Experiment gives TiO2 (anatase, I41/amd) a smallest direct gap of 3.5 eV.
Q: What does DFT-LDA give for TiO2 (No. 180)?
A: The theoretical smallest direct gap is 3.347 eV.

Task: estimate the GGA-PBE result for K2WCl6 (No. 225).
Answer: volume 28 Å³ per atom

Q: What does GFN1-xTB (tight binding) give for Ge2Si (No. 119) (+1% biaxial strain in the (110) plane)?
A: The lowest optical phonon at the zone centre (negative if imaginary) is 69.52 cm⁻¹.

Q: What does GGA-PBE give for BiSb3Si4O14 (No. 166) (remark: doubtful)?
A: The hole mass (harmonic mean over directions) is 2.273 m_e.

Task: estimate the PW91 result for SiO2 (No. 33) (+3% uniaxial strain along [001], other dimensions held).
Answer: hole mass (harmonic mean over directions) 2.323 m_e

Q: What does HSE06@PBE give for Mg2GeSiO6 (R3)?
A: The theoretical smallest direct gap is 6.634 eV.

Task: estimate the GGA-PBE result for Y5Rh11Co4C4 (P4/mmm).
Answer: largest spin moment on one atom 0.400 μB

Q: What does SevenNet-0 (machine-learned potential) give for Cd5S4Se (No. 139)?
A: The volume is 21 Å³ per atom.

Experimentally, unstrained MoN (phase not stated) has a band gap of 0 eV (a metal, no gap).
Q: What does DFT-LDA give for delta2-MoN (-1.5% biaxial strain in the (11-20) plane)?
A: The theoretical band gap is 0.0 eV.

Task: estimate the MACE-MPA-0 (machine-learned potential) result for CaLaAlO4 (I4mm).
Answer: bulk modulus 159 GPa

As measured, CsCdBr3 (Pm-3m) has a volume of 30.28 Å³/atom (diffraction).
Task: estimate the PET-OMat-S (machine-learned potential) result for cubic perovskite CsCdBr3.
Answer: volume 36 Å³ per atom

Task: estimate the PET-MAD-S 1.6 (machine-learned potential) result for Al4HfZrC5 (No. 160) (-3% biaxial strain in the (0001) plane, other dimensions held).
Answer: energy relative to the unstrained cell 34.37 meV/atom and mean in-plane stress, positive in tension -16.50 GPa

Q: What does GGA-PBE give for BaTi2Sb2S (No. 123)?
A: The density of states within about 0.2 eV of the Fermi level is 0.780 states/eV per atom, the spin polarisation near the Fermi level is 35.84 % and the largest spin moment on one atom is 0.829 μB.

Task: estimate the GGA-PBE result for Sr2TaSnO6 (No. 123).
Answer: density 6.654 g/cm³, mean distance to the nearest neighbour 2.197 Å, lattice constant a 4.131 Å, lattice constant c 8.347 Å and mean distance from the Ta site to its 6 nearest neighbours 2.028 Å

Q: What does rev-vdW-DF2 give for TiTa2Nb3N6 (No. 156) (+0.8% biaxial strain in the (0001) plane)?
A: The theoretical band gap is 0.0 eV.

Task: estimate the MACE-MPA-0 (machine-learned potential) result for Mg5S3SeTe (No. 44) (remark: without LO-TO splitting).
Answer: highest zone-center phonon frequency 367 cm⁻¹

Q: What does MACE-MPA-0 (machine-learned potential) give for Sn2CSi (No. 11)?
A: The formation energy is 0.4 eV per atom.

Task: estimate the PBEsol+D3(BJ) result for Cd3SeTe2 (No. 156).
Answer: theoretical smallest direct gap 0.307 eV

Q: What does revPBE+SOC give for Hg3SeTe2 (No. 164)?
A: The theoretical band gap is 0.0 eV.

Q: What does GGA-PBEsol give for Ni4AlAs3 (P-6m2) (-0.5% uniaxial strain along [0001])?
A: The mean transverse strain is 0.166 %.

Task: estimate the GGA-PBE result for wurtzite MgSe.
Answer: static dielectric constant 7

Task: estimate the GGA-PBEsol result for La2FeO4 (No. 139).
Answer: density of states within about 0.2 eV of the Fermi level 0.327 states/eV per atom, spin polarisation near the Fermi level -41.01 % and largest spin moment on one atom 2.563 μB

Task: estimate the GGA-PBEsol result for hexagonal close-packed Zn (-1% uniaxial strain along [0001]).
Answer: density of states within about 0.2 eV of the Fermi level 0.178 states/eV per atom, mean Fermi velocity 14.62 10⁵ m/s, energy relative to the unstrained cell 0.834 meV/atom and uniaxial stress, positive in tension -1.449 GPa

Experiment gives unstrained NbP (non-centrosymmetric body-centred tetragonal (NbAs type), I41md) a highest zone-centre phonon of 389.2 cm⁻¹ (single crystal, 300 K, polarized micro-Raman).
Task: estimate the optB88-vdW result for NbP (I41md) (-3% biaxial strain in the (001) plane) (remark: without LO-TO splitting).
Answer: highest zone-center phonon frequency 394 cm⁻¹